- ordered Ba0.875Ca0.125Pb2 in Pm: r2SCAN formation enthalpy -0.60 eV per atom
- ScPd4As2 in P42/mnm, (001) surface, 10.0 Å film: rMS-RPBEl (remark: doubtful: it includes the strain energy of another functional's geometry) surface energy per unit area 1.16 J/m^2
- ordered Cd0.2Zn0.8S in Imm2, (0 1 0) slab, 9.6 Å thick layer: HSE06 calculated band-gap energy 3.16 eV [experiment: Cd0.2Zn0.8S (alloy, F-43m): band gap = 3.25 eV (film, 190 nm, optical absorption)]
- Zn2SiO4-V in Imma, In substituting for Zn (site 2 of 3), 1 in 8: HSE06 (remark: doubtful: it includes the strain energy of another functional's geometry) substitution energy 2.48 eV
- IrCo2Al4 in Cmmm: PBEsol+DMFT largest persistent d-electron local moment in the paramagnet 0.131 μB, largest instantaneous d-shell magnetic moment 1.347 μB, quasiparticle mass enhancement factor m*/mb 1.252
- silicon-I, (3 1 1) slab, slab thickness 9.8 Å, H-passivated: LDA calculated band-gap energy 1.20 eV [experiment: bulk Si (cubic, Fd-3m): band gap = 1.12 eV (298 K)]
- NiCu in C2/m: vdW-DF-cx total magnetic moment per atom 0.12 μB per atom
- Fe2GeO5 in Cmcm: r2SCAN volume 11.1 Å³/atom